Calculated properties

Formula; Symmetry; System; Theory; Remark; Result; expt.
FeIr₃; Pm3̄m, no. 221; uniaxial strain ε = +0.8% along [001]; r²SCAN; -; magnetization M 0.0 μB per atom; -
InSH; Pm, no. 6; -; rev-vdW-DF2; -; E_form -0.4 eV atom⁻¹; -
MnTeS₂; R3̄m, no. 166; (0001) plane strained biaxially by +2%; HSE06; -; magnetization M 1.0 μB per atom; -
PbZrO₃; R3̄c, no. 167; -; PBEsol; -; V/N 14 Å3/atom; PbZrO3 (Pbam): volume 14.27 Å³/atom (100 K, diffraction)
ordered Bi₂Te₁.₅S₁.₅; Cm, no. 8; -; PET-OMAD-S+D3(BJ) (machine-learned potential); without LO-TO splitting; highest phonon wavenumber at q = 0 (without LO–TO splitting) 245 cm⁻¹; -
Mo₂CrTiN₄; P3̄m1, no. 164; -; HSE12s; -; softest optical mode frequency at q = 0 (negative if unstable) 133.3 cm⁻¹; -
C4F6; R-3m; at 1.5 GPa; LDA; -; V/N 11 Å3/atom; -
ZnPdAg3; Cm; -; r²SCAN; -; average distance from the Pd site to its 12 nearest neighbors 2.839 angstrom; -